Computed values

Crystal, Symmetry, System, measured, Method, Remark, Result
GeSc2SeTe3, Imm2, -1.6% uniaxial strain along [010], -, DFT (PBE), -, "energy relative to the unstrained cell 2.736 meV/atom; uniaxial stress, positive in tension -1.998 GPa"
SnZnCu2Se4, I-42m, fixed Cu2CdSnSe4 cell, -, DFT (PBEsol), -, mean distance to the nearest neighbour 2.468 Å; mean distance from the Zn site to its 4 nearest neighbours 2.516 Å
HfB2, P6/mmm, P = 16 GPa, "HfB2 (P6/mmm) at ambient pressure: density 11.19 g/cm³; HfB2 (hexagonal, P6/mmm) at ambient pressure: a = 3.142, c = 3.476 Å", r2SCAN meta-GGA, -, lattice constant a 3.081 Å; lattice constant c 3.405 Å; density 11.87 g/cm³; mean distance to the nearest neighbour 2.007 Å; mean distance from the Hf site to its 12 nearest neighbours 2.462 Å
Ru2TiTa, P4/mmm, shear strain of +3% between the [110] and [001] directions, -, r2SCAN meta-GGA, -, calculated band gap 0.00 eV
ZrScInC, P-6m2, -, -, DFT (PBE), -, density of states within about 0.2 eV of the Fermi level 0.607 states/eV per atom
NaBiSTe, Pmm2, -, -, r2SCAN meta-GGA, -, density of states within about 0.4 eV of the Fermi level 0.155 states/eV per atom
rhombohedral LaAlO3, R-3c, -, "band gap 5.6 eV (single crystal, optical measurement)", PBE0@PBE, -, calculated smallest direct gap 6.688 eV
Ga2AlAs2Sb, Imm2, +0.75% uniaxial strain along [100], -, r2SCAN meta-GGA, -, longest distance from Sb to its first shell of neighbours 2.625 Å; mean transverse strain -0.170 %
NbZrCN, R3m, on the lattice of HfZrCN, -, r2SCAN meta-GGA, -, mean distance to the nearest neighbour 2.281 Å; mean distance from the Nb site to its 6 nearest neighbours 2.282 Å
Ni3PtSiGe3, Pm, -2.4% (001) biaxial strain, -, DFT (PBEsol), -, "density of states within about 0.2 eV of the Fermi level 0.366 states/eV per atom; energy relative to the unstrained cell 12.59 meV/atom; mean in-plane stress, positive in tension -6.125 GPa"
MgSnN2, P3m1, -, -, PET-MAD-S 1.6 (machine-learned potential), -, bulk modulus 125 GPa
GaIn2Sb2As, Imm2, -, -, DFT (PBEsol), -, bulk modulus 49 GPa
MgLu2C2, P-3m1, -, -, DFT (PBE), -, volume 15.3 Å³/atom
fluorite-type CuAl2, Fm-3m, -1% (001) biaxial strain, -, PET-OMAD-S (machine-learned potential), -, "energy relative to the unstrained cell 1.689 meV/atom; mean in-plane stress, positive in tension -1.724 GPa"
NbBiSr2O6, I4/m, -, -, DFT (PBEsol), -, hole mass (harmonic mean over directions) 0.425 m_e
SnF2Br2, Cmmm, +1.2% (010) biaxial strain, -, GLLB-SC, -, calculated band gap 3.18 eV
ordered ZnTe0.25Se0.75, P-43m, -, -, PET-OMAD-S (machine-learned potential), -, volume 23.7 Å³/atom
TiSiSe2, Pmm2, -, -, DFT-LDA, doubtful, mean Fermi velocity 3.516 10⁵ m/s
TiSnO2Se, Pmm2, P = 10 GPa, -, HSE06 hybrid DFT, -, calculated band gap 0.00 eV
Ca6HfO8, Fm-3m, -, -, DFT (PBE), -, calculated smallest direct gap 4.188 eV
ordered Ge1.5Si1.5N4, R3, +1.6% (0001) biaxial strain, -, r2SCAN meta-GGA, -, hole mass (harmonic mean over directions) 1.345 m_e
Pr2CdTiO6, Fm-3m, on the lattice of Pr2CoTiO6, -, DFT (PBEsol), -, largest spin moment on one atom 2.008 μB
Ti2BiNaO6, C2/m, -, -, DFT (PBEsol), -, formation energy -2.48 eV/atom
Pt3PdSi4, Pm, -0.75% uniaxial strain along [100], -, DFT (PBEsol), -, "density of states within about 0.2 eV of the Fermi level 0.231 states/eV per atom; energy relative to the unstrained cell 0.404 meV/atom; uniaxial stress, positive in tension -1.409 GPa"